DFT results

hybrid DFT (HSE06) run on cubic GaP(110) slab, 7.8 Å film finished: ionization potential = 5.83 eV [observed: ionisation energy = 6.01 eV ((110) face)]
hybrid DFT (HSE06) run on YAlN2(11-20) slab (R-3m), 4.8 Å film finished: ionization potential = 3.66 eV